* Mn5Ni [Amm2], uniaxial strain ∥ [010]: +1%: BEEF-vdW DOS within ~0.2 eV of E_F 1.351 states/eV per atom
* ZrAu2Al [P6_3/mmc], (0001)-plane biaxial strain: -1.6%: LAK DOS within ~0.2 eV of E_F 0.530 states/eV per atom
* C2H4N4 [P2_1/c], at 1 gigapascals: HSE06+D3(BJ) conduction-band effective mass 1.11 m0
* GaAlSe2 [I4/mcm]: r2SCAN formation energy -0.68 eV atom⁻¹
* TiCo5Ni4 [P4/mmm]: PET-OMat-S (machine-learned potential) (remark: without LO-TO splitting) ω_max(Γ) 255 1/cm
* C4H8N2O2Se [P-1], +3% uniaxial strain along [010]: rVV10 (remark: doubtful) conduction-band effective mass 3.52 m0
* CoAgRu6 [P2/m]: SevenNet-l3i5 (machine-learned potential) formation energy 0.26 eV atom⁻¹
* AlBN2 [P-4m2], (110)-plane biaxial strain: +3%: HSE06@PBE calculated E_g 3.66 eV
* TiRu4NiAl2 [R-3m]: r²SCAN+rVV10 atomic volume 13.1 Å3/atom
* Ag7In [Fmmm]: rev-vdW-DF2 (remark: doubtful: it includes the strain energy of another functional's geometry) formation energy -0.03 eV atom⁻¹
* barium orthovanadate (Ba3V2O8) [R-3m]: r2SCAN conduction-band effective mass 2.17 m0
* CuCoSnTe4 [Imma]: r²SCAN+rVV10 formation energy -0.11 eV atom⁻¹
* MoPd8 [I4/mmm], -1.5% biaxial strain in the (001) plane: MEAM (force field) strain energy per atom 3.626 meV/atom, mean in-plane stress (negative in compression) -2.724 GPa
* TiSeS4 [P2/m], -2.4% biaxial strain in the (100) plane: TASK threshold energy for strong absorption (10 per micrometer) 1.349 eV, optical reflectivity at a wavelength of 589 nm 42.87 %, 589 nm refractive index 2.705, extinction coefficient k at 589 nm 2.283, 193 nm refractive index 1.089, extinction coefficient k at 193 nm 2.460
* SrCd4Ge3 [P4/mmm]: r2SCAN atomic volume 23.7 Å3/atom
* ZrMo3 [Immm]: r2SCAN calculated E_g 0.00 eV
* CeIn2 [Cmmm]: GAM formation energy -0.42 eV atom⁻¹
* Ti6MoFe [I4/mmm], +2.25% uniaxial strain along [001], other dimensions held: r2SCAN mean nearest-neighbour (NN) spacing 2.700 Å, shortest center-to-vertex distance in the Mo coordination polyhedron 2.631 Å, longest Mo–neighbour distance in the first coordination sphere 2.631 Å
* Ca2Ir2Al [Immm], uniaxial strain ∥ [001]: -0.75%: r2SCAN DOS within ~0.2 eV of E_F 0.378 states/eV per atom, strain energy per atom 0.451 meV/atom, uniaxial stress (+ tensile, − compressive) -0.867 GPa
* UAu2 [P6/mmm]: PET-OMat-S (machine-learned potential) (remark: not the ground state; without LO-TO splitting) ω_max(Γ) 134 1/cm
* ZrRuMnAl [F-43m]: MACE-MPA-0 (machine-learned potential) atomic volume 15.6 Å3/atom
* In3Al2P5 [R3m], -1% biaxial strain in the (11-20) plane: GFN1-xTB (tight binding) atomic volume 24.2 Å3/atom
* KLiTlBi [R3m]: r2SCAN C33 18.56 GPa, C44 6.77 GPa, ν_VRH 0.287, speed of sound (longitudinal, polycrystalline) 2.210 km/s, polycrystalline transverse sound velocity 1.208 km/s, elastic-constant Debye temperature T_D 124.2 K
* Rb4KNaAs2 [P-6m2], with the lattice vectors of Rb4KNaSb2: HSE06 calculated E_g 0.23 eV
* Zr2Hf2PtSe10 [P3m1]: rev-vdW-DF2 formation energy -1.16 eV atom⁻¹
* CdMgTiSe4 [I-4]: MACE-MPA-0 (machine-learned potential) lowest zone-center optical phonon frequency (negative if imaginary) 50.75 1/cm
* ZrTeBrI [R3m]: HISS conduction-band effective mass 1.70 m0
* CaSr2PdO5 [Immm]: vdW-DF calculated E_g 0.00 eV
* Nb5CrMn6 [Immm]: r2SCAN atomic volume 13.7 Å3/atom
* SrMg3SnN4 [Cm]: WC formation energy -0.87 eV atom⁻¹
* FeCo2Sn [P4/mmm], (001)-plane biaxial strain: +0.8%: LDA magnetic moment per atom 1.29 Bohr magnetons per atom; vs measured: FeCo2Sn (Fm-3m): saturation moment per atom 1.295 μB (film, 5 K, magnetometry)
* Pd2InTe [P-6m2]: BLYP elastic-constant Debye temperature T_D 197.9 K